Simulation summary

Task: estimate the AM05 result for alpha-hafnium metal ((0001) biaxial strain, ε = +2%).
Answer: atomic volume 22 Å³/atom
Measurements on unstrained Hf (P63/mmc) find a volume of 22.35 Å³/atom (diffraction).